With TPSS, we obtain for W₃Ir (Pm3̄n) a volume of 15 Å³/atom.
With SevenNet-0+D3(BJ) (machine-learned potential), we obtain for In₂BiSbS₂ (Cm) (uniaxial [010] strain of -3%) a volume of 27 Å³/atom.
With GGA-PBEsol, we obtain for SnGe₅S₂Te₄ (Cm) a volume of 25 Å³/atom.
Calculations on CaMg₃AsSe₂Cl (Immm) with PBE0 yield a volume of 22 Å³/atom.
With HSE, we obtain for Y₆InBiO₂ (Fm3̄m) a volume of 22 Å³/atom.
With rVV10, we obtain for NbTiSSe₃ (P3m1) a volume of 22 Å³/atom.
Calculations on La₃In₂Ga (P3̄m1) with GGA-PBEsol yield a volume of 28 Å³/atom.
Calculations on NiAu₂In (P4/mmm) with GGA-PBEsol yield a volume of 16 Å³/atom.
With r²SCAN, we obtain for CaZn3SeTe3 (R3m) (-0.8% biaxial strain in the (0001) plane) a volume of 30 Å³/atom.
With SevenNet-0 (machine-learned potential), we obtain for RbBiO₂ (C2/c) a volume of 23 Å³/atom.
Calculations on GeO (P213) with r²SCAN yield a volume of 14 Å³/atom.
Calculations on LaPdCu₄ (Cmmm) with MACE-MPA-0 (machine-learned potential) yield a volume of 16 Å³/atom.
With PET-OMat-S (machine-learned potential), we obtain for CdPdAu₆ (I4/mmm) a volume of 18 Å³/atom.
With HSE, we obtain for Hf₂TiNbN₄ (P2/m) a volume of 11 Å³/atom.
Calculations on PbZrO3 (R-3c) with TM yield a volume of 14 Å³/atom. In the lab, PbZrO3 (Pbam) shows a volume of 14.25 Å³/atom (300 K, diffraction).
With PET-MAD-S 1.6 (machine-learned potential), we obtain for Pd5InAs (P4/mmm) a volume of 16 Å³/atom.